First-principles data

rVV10 gives InBi₃S₆ (R3m) (ε_biax = +4.5% in the (0001) plane, all other strains zero) an energy relative to the unstrained cell of 36.49 meV/atom and a mean in-plane stress, positive in tension of 4.553 GPa.
PBEsol predicts that ordered Ba₀.₇₅Ca₀.₂₅S (Cmmm) has a shear modulus (Hill average) of 27.80 GPa, a Young's modulus (Hill average) of 70.13 GPa, a highest zone-centre vibration of the computed cell of 249.7 cm⁻¹, a Poisson's ratio (Hill average) of 0.261, a longitudinal speed of sound in a polycrystal of 4.584 km/s and a transverse speed of sound in a polycrystal of 2.606 km/s.
PBEsol predicts that Cr₃Ta₄ (P6/mmm) (+3.6% strain applied along the [0001] axis) has a volume of 15.3 Å³ per atom.
r²SCAN predicts that Al₃NiCo₂ (C2/m) (ε_biax = -4.5% in the (001) plane, all other strains zero) has a mean distance to the nearest neighbour of 2.326 Å, a shortest distance from Co to its first shell of neighbours of 2.332 Å and a longest distance from Co to its first shell of neighbours of 2.928 Å.
In experiments on Mo (Im-3m), the product of resistivity and mean free path is 6.2 10⁻¹⁶ Ω m² (film, 295 K, by Fuchs' model, Fuchs-Sondheimer fit of resistivity against thickness). In experiments on unstrained Mo (Im-3m), the plasma energy is 7.2 eV (295 K, Drude fit). r²SCAN gives bcc molybdenum (+0.5% strain applied along the [110] axis) a density of states within about 0.2 eV of the Fermi level of 0.569 states/eV per atom, a mean Fermi velocity of 8.390 10⁵ m/s, a Drude plasma energy (mean over directions) of 8.639 eV, a resistivity times mean free path, ρλ (mean over directions) of 6.291 10⁻¹⁶ Ω m², an energy relative to the unstrained cell of 0.422 meV/atom and a uniaxial stress, positive in tension of 1.621 GPa.
AM05 gives VZn3 (P63/mmc) a density of states within about 0.2 eV of the Fermi level of 0.653 states/eV per atom and a largest spin moment on one atom of 0.530 μB.
MACE-MPA-0 (machine-learned potential) gives MoRh2Al (I4/mmm) an elastic constant C44 of 74.19 GPa, a Poisson's ratio (Hill average) of 0.348, a longitudinal speed of sound in a polycrystal of 5.675 km/s, a transverse speed of sound in a polycrystal of 2.736 km/s and an elastic Debye temperature of 377.7 K.
PET-OMAD-S (machine-learned potential) gives ordered PbHg₂S₀.₅Te₂.₅ (P3m1) (with the lattice vectors of Cd₂Hg₄STe₅) a lowest optical phonon at the zone centre (negative if imaginary) of -27.00 cm⁻¹.